First-principles data

Compound	Space group	System	Theory	Result	lab value
Ti₃Mo₂Ge₃C₈	P3m1, No. 156	-	PET-OMAD-S (machine-learned potential)	frequency of the lowest Γ-point optical mode (negative values denote imaginary frequencies) 36.67 cm^-1	-
lithium antimonide (Li₃Sb)	Fm-3m, No. 225	under +1.2% shear between [110] and [001]	SevenNet-0 (machine-learned potential)	frequency of the lowest Γ-point optical mode (negative values denote imaginary frequencies) 144.9 cm^-1	-
wurtzite aluminum nitride	P6₃mc, No. 186	uniaxial [0001] strain of -1%	DFT (PBEsol)	frequency of the lowest Γ-point optical mode (negative values denote imaginary frequencies) 237.8 cm^-1; directionally averaged lattice thermal conductivity κL at room temperature 313.9 W/m-K; lattice thermal conductivity perpendicular to the c axis at room temperature 323.2 W/m-K; lattice thermal conductivity parallel to c (300 K) 295.1 W/m-K; orientation-averaged phonon thermal conductivity at room temperature for isotopically pure material 314.2 W/m-K	unstrained AlN (P63mc): thermal conductivity = 260 W/(m K) (ceramic, >99.8% purity); unstrained AlN (wurtzite, P63mc): thermal conductivity = 180 W/(m K) (ceramic)
2H-copper aluminum oxide	P6₃/mmc, No. 194	(11-20) in-plane biaxial strain of -3.6%	DFT (PBEsol)	frequency of the lowest Γ-point optical mode (negative values denote imaginary frequencies) 43.62 cm^-1; average high-frequency dielectric constant 5.770; isotropically averaged refractive index n(λ → ∞) 2.402	unstrained CuAlO2 (R-3m): electronic permittivity = 5.1 (single crystal, in the basal plane, fit to refractive-index dispersion from interference fringes)